SiBr4 in I-43m, at p = 0.5 GPa by rev-vdW-DF2 => atomic volume 36.2 Å^3/atom [observed: SiBr4 (P21/c) at ambient pressure: volume = 33.91 Å³/atom (147 K, diffraction)]
CaSn2Cu3O6 in P4mm by rev-vdW-DF2 => atomic volume 15.1 Å^3/atom
MgHfCu4 in F-43m by MS0 => atomic volume 13.8 Å^3/atom
BaYb2NiO5 in Immm, +1.5% uniaxial strain along [001] by DFT (r2SCAN) => atomic volume 13.2 Å^3/atom [observed: unstrained BaYb2NiO5 (Immm): volume = 13.11 Å³/atom (diffraction)]
Ti3GeN2 in P63/mmc, -1.5% biaxial strain in the (11-20) plane by DFT-PBEsol => atomic volume 11.2 Å^3/atom
YBa2Ag3O6 in P4/mmm, at p = 8 GPa by DFT-PBEsol => atomic volume 15.4 Å^3/atom
Ga2F3 in C2/m by AM05 => atomic volume 14.6 Å^3/atom
Kr in P63/mmc by DFT (LDA) => atomic volume 37.6 Å^3/atom
C18H16Cl2N4O2Se2 in P-1 by r2SCAN+rVV10 => atomic volume 10.8 Å^3/atom
CuAu-ordered CuInS2 in P-4m2, uniaxial strain ∥ [110]: -1% by DFT-PBEsol => atomic volume 20.8 Å^3/atom [observed: unstrained CuInS2 (I-42d): volume = 21.04 Å³/atom (diffraction)]
C18H4F4N4S4 in P-1 by r2SCAN+rVV10 => atomic volume 11.8 Å^3/atom [observed: volume = 12.15 Å³/atom (93 K, diffraction)]
InZr3Bi5 in P6/mmm by PET-OMat-S (machine-learned potential) => atomic volume 32.0 Å^3/atom
YTaBi2O8 in Imm2 by SevenNet-0 (machine-learned potential) => atomic volume 14.7 Å^3/atom
β-Si3N4, uniaxial strain ∥ [0001]: -0.8% by r2SCAN+rVV10 => atomic volume 10.3 Å^3/atom [observed: unstrained Si3N4 (P63/m): volume = 10.40 Å³/atom (295 K, diffraction)]
SrCrO4 in Pnma by PET-OMAD-S (machine-learned potential) => atomic volume 13.7 Å^3/atom [observed: SrCrO4 (P21/c): volume = 14.26 Å³/atom (diffraction)]
Pd2AuTe6 in P-31m, -2.4% biaxial strain parallel to (0001) by PET-OMAD-S (machine-learned potential) => atomic volume 23.9 Å^3/atom
Cu2SiTe3 in Imm2, at p = 2 GPa by WC => atomic volume 25.5 Å^3/atom
Ru5NiSi6 in C2/m by SevenNet-l3i5 (machine-learned potential) => atomic volume 12.6 Å^3/atom
CsKMgPb in P21/m by DFT (r2SCAN) => atomic volume 44.3 Å^3/atom
Al8Pb in I4/mmm by hybrid DFT (HSE06) => atomic volume 18.3 Å^3/atom
MgAuSb in P63mc by MACE-MPA-0 (machine-learned potential) => atomic volume 23.4 Å^3/atom
Ti4N5 in I4/m by DFT-PBEsol => atomic volume 10.0 Å^3/atom
Cr6AgSe8 in R-3 by rMS-RPBEl => atomic volume 18.5 Å^3/atom
Sc3In2N5 in Immm, +3% biaxial strain in the (100) plane by PET-MAD-S 1.6 (machine-learned potential) => atomic volume 12.4 Å^3/atom
ordered In0.5Al0.5P0.5Sb0.5 in P21/m by PET-OMat-S (machine-learned potential) => atomic volume 23.5 Å^3/atom
Pt4Al in I4/m by DFT-PBEsol => atomic volume 14.8 Å^3/atom
GaAl6BN8 in P3m1 by PET-OMat-S (machine-learned potential) => atomic volume 10.2 Å^3/atom
A15 Mo3Pt in Pm-3n by LAK => atomic volume 16.1 Å^3/atom [observed: volume = 15.50 Å³/atom (diffraction)]
Fe4CoNi15 in P4/mmm, uniaxial strain ∥ [110]: -1% by MEAM (force field) => atomic volume 11.1 Å^3/atom
10H-ZnS in P63mc by Stillinger-Weber (force field) => atomic volume 19.8 Å^3/atom [observed: volume = 19.76 Å³/atom (10-layer polytype, diffraction)]
FeMnPt4Ni4 in P4mm by DFT (r2SCAN) (remark: not the ground state) => atomic volume 13.1 Å^3/atom
TiAg in P4/mmm by DFT (r2SCAN) => atomic volume 16.8 Å^3/atom [observed: volume = 17.17 Å³/atom (diffraction)]